DFT results

As measured, O2Ru (P42/mnm) has a formation enthalpy of -72.8 kcal/mol (298 K). At the r2SCAN meta-GGA level, pyrite-type O2Ru shows a formation energy of -1.1 eV per atom.

According to r2SCAN meta-GGA, H2OZn in #156 has a magnetic moment of 0.0 μB per atom.

According to r2SCAN+U, BiLaO3 in #12 has a calculated least direct gap of 2.54 eV.

According to r2SCAN meta-GGA, the (101) surface of Sm2HfN3 in P21/m (remark: on (101), N next to Sm, H to N and Sm) has a barrier to splitting adsorbed NH3 in r2SCAN of 0.34 eV.

At the r2SCAN meta-GGA level, S16V11 in #2 shows a density of 3.87 g/cm³, an energy above competing phases of 5 meV/atom, a cohesive energy of 4.90 eV/atom and a states at Fermi level of 0.19 per eV per atom.

At the r2SCAN meta-GGA level, the (100) surface of Ba3SiO5 in I4/mcm (remark: on (100), with the saddle 0.04 eV below the gas) shows a barrier to splitting gaseous H2 in r2SCAN of 0 eV.

At the r2SCAN+rVV10 level, Ta2FeCoGeSb in I212121 shows a formation energy of -0.3 eV per atom.

According to r2SCAN+rVV10, the (110) surface of KTlIn2Se4 in P4/mcc (remark: may be polar) has a surface energy of 0.8 J/m².

According to r2SCAN+rVV10, GaSe in C2/m has a shear modulus of 17 GPa and a Young's modulus of 43 GPa.

According to r2SCAN+rVV10, PbWTe3 in Pnma has a density of 9.19 g/cm³, an energy above competing phases of 137 meV/atom, a cohesive energy of 3.93 eV/atom and a states at Fermi level of 0.37 per eV per atom.

At the r2SCAN+rVV10 level, HgZn6O7 in C2 shows a formation energy of -1.5 eV per atom.

Experimentally, O2Se (P42/mbc) has a formation enthalpy of -225.35 kJ/mol (298 K). According to vdW-DF-cx, O2Se in #14 has a formation energy of -0.7 eV per atom.

According to r2SCAN meta-GGA, Ca9ReO9 in P4/nmm has a density of 4.38 g/cm³, an energy above competing phases of 49 meV/atom, a cohesive energy of 5.73 eV/atom and a states at Fermi level of 0.04 per eV per atom.

At the r2SCAN meta-GGA level, AlBeFeNb in #216 shows a formation energy of -0.2 eV per atom.

According to r2SCAN meta-GGA, C3N3Y2Zr4 in #11 has a shear modulus of 159 GPa and a Young's modulus of 380 GPa.

At the r2SCAN meta-GGA level, Ac3AlTe6 in #18 shows a density of 6.84 g/cm³, an energy above competing phases of 19 meV/atom and a cohesive energy of 4.34 eV/atom.

Experiment gives OZn (P63mc) a shear modulus of 45.6 GPa (polycrystal, 298 K) and a Young's modulus of 122 GPa (single crystal). According to r2SCAN meta-GGA, graphitic OZn has a shear modulus of 45 GPa and a Young's modulus of 123 GPa.

At the r2SCAN+U level, Ca4Fe14O25 in #155 shows a density of 4.49 g/cm³ and an energy above competing phases of 13 meV/atom.

According to r2SCAN meta-GGA, Sr2AlCrO5 in Ima2 has a volume of 13 Å³ per atom.

According to an optimally tuned hybrid (PBE-based), spinel Al2HgS4 has a tuned share of exact exchange at short range of 29.9 % and a spread of the Wannier function that it's tuned on of 2.05 Å².

According to r2SCAN+rVV10, Ba6CsO18Ru4Ti in #164 (remark: the magnetic order is undecided) has a magnetic moment of 0.0 μB per atom.

According to r2SCAN+rVV10, KVO2(SO4)·3H2O in #4 has a calculated band gap of 3.3 eV.

According to r2SCAN meta-GGA, CrGe6Sn6Te13 in #1 has a density of 5.91 g/cm³, an energy above competing phases of 83 meV/atom, a cohesive energy of 3.04 eV/atom and a states at Fermi level of 0.03 per eV per atom.

At the r2SCAN+rVV10 level, La4PoTe5 in #26 shows a formation energy of -1.8 eV per atom.

According to HSE06 hybrid DFT, F2GaH2N in #62 has a calculated least direct gap of 6.59 eV.

According to HSE06 hybrid DFT, Hg4Li8PbSn3Te16 in #115 has a calculated band gap of 0.8 eV.

At the GGA-PBEsol level, CuLi24P4Zn7 in #156 shows a magnetic moment of 0.0 μB per atom.

At the OFR2 level, AlRu2Ti in #51 shows a formation energy of -0.7 eV per atom.

At the r2SCAN meta-GGA level, a (1 0 5)-oriented O2PbY2 surface in #139 (remark: on (105), next to Pb and Y) shows a barrier to splitting adsorbed H2 in r2SCAN of 0.11 eV and a transition-state energy for splitting H2 in r2SCAN of -0.01 eV.

According to r2SCAN meta-GGA, CeSe3Tb in #161 (remark: 4f moments left out) has a lead of parallel spins over the best other order of -1 meV per magnetic atom.

In experiments on TeO2 (P41212), the volume is 14.70 Å³/atom (diffraction). According to r2SCAN+rVV10, TeO2 in P212121 has a volume of 16 Å³ per atom.

According to r2SCAN+rVV10, Na2O12Sr9Tl4 in #12 has a magnetic moment of 0.0 μB per atom.